With PET-OMAD-S+D3(BJ) (machine-learned potential), we obtain for AgBiSCl$_{2}$ in Cmcm, orthorhombic an average volume per atom of 22.2 Å3/atom. Experiment gives AgBiSCl2 (Cmcm) a volume of 24.02 Å³/atom (diffraction).
Calculations on NbW$_{3}$Se$_{5}$Te$_{3}$ in Cm, monoclinic (+2% (100) biaxial strain) with PBE+D3(BJ) yield an average volume per atom of 22.3 Å3/atom.
With r²SCAN, we obtain for In3GaTe2Se2 in F222 (at 1.5 GPa) an average volume per atom of 28.4 Å3/atom.
With MACE-MPA-0 (machine-learned potential), we obtain for LaScTaNbO8 in P2 an average volume per atom of 13.2 Å3/atom.
With rigid-ion Morse (force field), we obtain for ordered Sn$_{0.25}$Ge$_{0.5}$Si$_{0.25}$O$_{2}$ in Immm, orthorhombic an average volume per atom of 9.8 Å3/atom.
With vdW-DF-cx, we obtain for ordered In$_{0.25}$Ga$_{0.75}$Se$_{0.75}$S$_{0.25}$ in P3m1, trigonal (+1% (0001) biaxial strain) an average volume per atom of 25.4 Å3/atom.
Calculations on B1 HfN with RPBE yield an average volume per atom of 11.9 Å3/atom. In the lab, it shows a volume of 11.53 Å³/atom (diffraction).
With r²SCAN, we obtain for Ca$_{3}$Hf$_{3}$Cd$_{2}$C$_{2}$ in P$\bar{4}$m2, tetragonal an average volume per atom of 21.2 Å3/atom.
With PBEsol, we obtain for NbW$_{4}$ in R$\bar{3}$m, rhombohedral an average volume per atom of 15.9 Å3/atom.
Calculations on Cu$_{6}$SeS$_{5}$ in P3m1, trigonal (under 3 GPa pressure) with PBE yield an average volume per atom of 17.1 Å3/atom.
With MACE-MPA-0 (machine-learned potential), we obtain for ScMo$_{2}$Cr in P2/m, monoclinic (+2% (100) biaxial strain) an average volume per atom of 15.9 Å3/atom.
Calculations on CdS in P6$_{3}$/mmc, hexagonal with SevenNet-0 (machine-learned potential) yield an average volume per atom of 21.1 Å3/atom. As measured, CdS (F-43m) has a volume of 24.81 Å³/atom (diffraction).
With PBE+D3(BJ), we obtain for AlB$_{5}$N$_{6}$ in Amm2, orthorhombic an average volume per atom of 9.9 Å3/atom.
With r²SCAN, we obtain for Sr$_{2}$ScNbO$_{6}$ in I4/m, tetragonal an average volume per atom of 13.2 Å3/atom.
Calculations on rock-salt ScN in Fm$\bar{3}$m, cubic (-1.5% (001) biaxial strain) with PBEsol yield an average volume per atom of 10.9 Å3/atom. When unstrained ScN (Fm-3m) is measured, the volume is 10.94 Å³/atom (diffraction).
Calculations on B2 CsCl with SevenNet-l3i5 (machine-learned potential) yield an average volume per atom of 37.5 Å3/atom. Measurements on it find a volume of 34.84 Å³/atom (diffraction).
Calculations on Ga$_{3}$ScO$_{6}$ in R3, rhombohedral with PBE yield an average volume per atom of 10.6 Å3/atom.
With MACE-MPA-0 (machine-learned potential), we obtain for InPbTe2 in P4/mmm an average volume per atom of 33.5 Å3/atom.
With LDA, we obtain for zinc-blende Si$_{0.5}$Ge$_{0.5}$ (+1.6% (001) biaxial strain) an average volume per atom of 21.2 Å3/atom.
Calculations on Co in Fm-3m with PET-OMat-S (machine-learned potential) yield an average volume per atom of 10.9 Å3/atom. In the lab, Co (Fm-3m) shows a volume of 11.17 Å³/atom (diffraction).
Calculations on hcp Rh (under 4.5 GPa pressure) with MEAM (force field) yield an average volume per atom of 13.5 Å3/atom. In the lab, Rh (Fm-3m) at ambient pressure shows a volume of 13.75 Å³/atom (diffraction).
Calculations on rhombohedral Sb in R-3m with PBEsol yield an average volume per atom of 29.6 Å3/atom. In experiments on Sb (R-3m), the volume is 30.20 Å³/atom (diffraction).
Calculations on MnZnTe$_{2}$ in R$\bar{3}$m, rhombohedral (uniaxially strained by +2.4% along [0001]) with CHGNet 0.3.0 (machine-learned potential) yield an average volume per atom of 24.6 Å3/atom.
Calculations on zinc-blende HfC (uniaxially strained by +1.5% along [001]) with PET-OMat-S+D3(BJ) (machine-learned potential) yield an average volume per atom of 15.7 Å3/atom.
Calculations on MgCdSiGeO6 in R3 (+1.5% biaxial strain in the (0001) plane) with PBE yield an average volume per atom of 10.6 Å3/atom.
Calculations on ZrSiO$_{4}$ in I$\bar{4}$m2, tetragonal with rigid-ion Morse (force field) (remark: doubtful: it relaxed to a cell whose proportions differ from the given one's by over 8%) yield an average volume per atom of 11.7 Å3/atom. Experimentally, ZrSiO4 (I41/amd) has a volume of 10.99 Å³/atom (diffraction).
With PET-OMAD-S (machine-learned potential), we obtain for GaAlNAs in R3m an average volume per atom of 16.5 Å3/atom.
Calculations on SnCdO$_{2}$ in P4mm, tetragonal with LDA yield an average volume per atom of 16.1 Å3/atom.
Calculations on Sc$_{4}$CuAgAl$_{2}$ in P4/mmm, tetragonal (-2% (001) biaxial strain) with LDA yield an average volume per atom of 17.9 Å3/atom.
Calculations on WMo2 in P-3m1 (+3.6% biaxial strain in the (0001) plane) with AM05 yield an average volume per atom of 16.1 Å3/atom.
Calculations on ordered HfS$_{1.5}$Se$_{0.5}$ in P3m1, trigonal with MACE-MPA-0+D3(BJ) (machine-learned potential) yield an average volume per atom of 22.3 Å3/atom.
Calculations on ordered Mg$_{0.75}$Zn$_{0.25}$O in Cmmm, orthorhombic with PBEsol yield an average volume per atom of 9.4 Å3/atom.